| crystal | space group | system | experiment | theory | average volume per atom [A^3/atom] |
|---|---|---|---|---|---|
| C5Si3 | No. 215 | - | - | Tersoff (force field) | 9.5 |
| LiZn3 | No. 194 | - | - | PBE | 14.5 |
| zinc-blende InP | F-43m | at 4 GPa | InP (F-43m) at ambient pressure: volume 25.41 Å³/atom (diffraction) | PBEsol+D3(BJ) | 23.8 |
| rock-salt NaBr | Fm-3m | +2% biaxial strain in the (111) plane | unstrained NaBr (Fm-3m): volume 26.64 Å³/atom (diffraction) | r2SCAN | 26.7 |
| B2 MgAg | Pm-3m | - | volume 18.16 Å³/atom (diffraction) | PBEsol | 17.7 |
| Al2AsSb | No. 115 | biaxially strained by -2% in the (001) plane | - | rSCAN | 25.5 |
| N3Nb2Ti | No. 187 | - | - | PET-OMAD-S (machine-learned potential) | 10.3 |
| defect chalcopyrite CdAl2S4 | I-4 | - | volume 22.82 Å³/atom (diffraction) | PET-OMAD-S (machine-learned potential) | 22.1 |
| O8Pb3Si | No. 71 | - | - | PBEsol | 12.4 |
| AgNiSn2 | No. 164 | - | - | PBEsol | 19.3 |
| Sb2Sn2Sr | No. 164 | - | - | PBEsol | 32.4 |
| ZnTe | F-43m | - | volume 28.22 Å³/atom (diffraction) | PBEsol | 27.9 |
| SrPd5 | P6/mmm | - | volume 18.66 Å³/atom (diffraction) | PBE | 19.1 |
| B2 CuPd | - | - | volume 13.34 Å³/atom (diffraction) | PBE | 13.7 |
| PSn | No. 107 | - | - | LDA | 21.3 |
| KO2Y | No. 166 | - | - | PBEsol | 15.7 |
| Cu2Ge | No. 129 | - | - | PBE | 14.1 |
| HNSr2 | No. 166 | under uniaxial strain of +2.4% in the [11-20] direction | - | vdW-DF-cx | 19.7 |
| AlB2-type B2Zr | - | - | volume 10.18 Å³/atom (diffraction) | r2SCAN | 10.3 |
| HgSSe2Zn2 | No. 119 | - | - | PBEsol+D3 | 23.0 |
| GeSiSn2 | No. 115 | - | - | PBE | 28.8 |
| CTaV | No. 156 | - | - | r2SCAN | 12.4 |
| C2GaSc2 | No. 139 | - | - | r2SCAN | 13.7 |
| fluorite-type PtSn2 | - | - | volume 22.25 Å³/atom (diffraction) | optB86b-vdW | 23.0 |
| BGeLiS4 | No. 82 | - | - | r²SCAN+D3(BJ) | 18.7 |
| B3 AlAs | - | biaxially strained by +0.75% in the (110) plane | unstrained AlAs (F-43m): volume 22.67 Å³/atom (diffraction) | PBE | 23.8 |
| AlB2-type B2Ti | - | - | volume 8.59 Å³/atom (diffraction) | PBE | 8.6 |
| cooperite (PtS) | - | under uniaxial strain of +1% in the [001] direction | unstrained PtS (P42/mmc): volume 18.36 Å³/atom (diffraction) | PBE | 19.1 |
| layered CoLiO2 | - | at p = 6 GPa | CoLiO2 (R-3m) at ambient pressure: volume 8.06 Å³/atom (diffraction) | revTPSS | 7.7 |
| NiCuSn | I4mm | - | - | MACE-MPA-0 (machine-learned potential) | 14.8 |
| K4ZnP2 | R-3m | - | volume 34.53 Å³/atom (diffraction) | PBE | 34.7 |
| nitratine (NNaO3) | No. 167 | at p = 7.5 GPa | NNaO3 (R-3c) at ambient pressure: volume 12.28 Å³/atom (diffraction) | PBEsol | 10.4 |